First-principles data

r2SCAN predicts that AlBN2 (space group P3m1, no. 156) (under 2.5 GPa) has a ΔV/V0 of -0.943 %.
r2SCAN gives ordered Sr0.5Ca0.5IBr (space group P-1, no. 2) a heat of formation of -2.23 eV/atom.
PBEsol gives SrMg2AuGa (space group I4mm, no. 107) a density of electronic states g(E) within roughly 0.2 eV on either side of the Fermi level of 0.619 states/eV per atom, a ħω_p (directional average) of 5.646 eV, an unscreened plasma energy in the basal plane of 5.506 eV, an unscreened plasma frequency along c of 5.917 eV, a direction-averaged ρλ of 11.17 10⁻¹⁶ Ω m² and a product of resistivity and electron mean free path in the ab plane of 10.64 10⁻¹⁶ Ω m².
PBEsol gives MoN (space group P63/mmc) (+0.75% uniaxial strain along [0001]) a density of electronic states g(E) within roughly 0.2 eV on either side of the Fermi level of 0.378 states/eV per atom, a strain energy of 1.234 meV/atom and an applied uniaxial stress (σ > 0 for tension) of 5.381 GPa.
r2SCAN predicts that TaPtAl (space group F-43m, no. 216) (ε_[110] = -2.4%, uniaxial) has a calculated density of 12.29 g/cm³, an average nearest-neighbour interatomic distance of 2.591 angstrom, a shortest Ta–neighbor distance in the first coordination shell of 2.594 angstrom, a longest Ta–X distance (X = first-shell neighbor) of 2.618 angstrom and an average transverse strain of 0.744 %.
HSE06 predicts that ZrTa2Si2 (space group P4/mbm, no. 127) has a single-crystal elastic constant C33 of 331.7 GPa, a single-crystal elastic constant C44 of 139.1 GPa, a Poisson's ratio νH in the Hill approximation of 0.227, a polycrystalline longitudinal sound velocity of 6.027 km s⁻¹, a speed of sound (shear waves, polycrystal) of 3.580 km s⁻¹ and an elastic-constant Debye temperature TD of 464.5 K.
RS-DDH gives La2S3 (space group C2/m, no. 12) a calculated smallest direct gap of 3.418 eV. In experiments on La2S3 (γ, Th3P4-defect structure, I-43d), the optical gap is 2.9 eV.
optB88-vdW gives Mg2Hf2Ti (space group I4/mmm, no. 139) a calculated Eg of 0.00 eV.
PBEsol gives SrCO3 (space group R3m, no. 160) (under biaxial strain of -2.25% in the (11-20) plane) a strain energy of 5.210 meV/atom and an average of the two in-plane principal stresses (tension taken as positive) of -2.821 GPa.
MACE-MPA-0 (machine-learned potential) predicts that MgZn5Te6 (space group P3m1, no. 156) has a heat of formation of -0.56 eV/atom.
HSE06 gives LuTi2Ga4 (space group I4/mmm, no. 139) (ε_[001] = +2.4%, uniaxial) a cell volume per atom of 17.5 Å3/atom.
HSE06 gives wolframite InNbO4 (under 2 GPa) (remark: without LO-TO splitting) a highest phonon wavenumber at q = 0 (without LO–TO splitting) of 834 cm^-1. Measurements on InNbO4 (P2/c) at ambient pressure find a highest zone-centre phonon of 817 cm⁻¹ (powder, Raman spectroscopy).
PET-OMat-S (machine-learned potential) gives ScMo2B6 (space group P6/mmm) a single-crystal elastic constant C44 of 195.1 GPa, a Poisson's ratio νH in the Hill approximation of 0.216, a polycrystalline longitudinal sound velocity of 8.796 km s⁻¹, a speed of sound (shear waves, polycrystal) of 5.291 km s⁻¹ and an elastic-constant Debye temperature TD of 835.8 K.
PBEsol gives ScInZnSe3 (space group Cmcm, no. 63) (+2% biaxial strain in (010), no Poisson relaxation) a lowest zone-center optical phonon frequency (negative if imaginary) of 16.81 cm^-1.
r2SCAN+rVV10 gives TaRuNiCu (space group P-1) a density of electronic states g(E) within roughly 0.4 eV on either side of the Fermi level of 0.327 states/eV per atom.
vdW-DF predicts that ordered Hf0.5Ti1.5SnC3 (space group P3m1, no. 156) (remark: doubtful: it includes the strain energy of another functional's geometry) has a heat of formation of 0.05 eV/atom.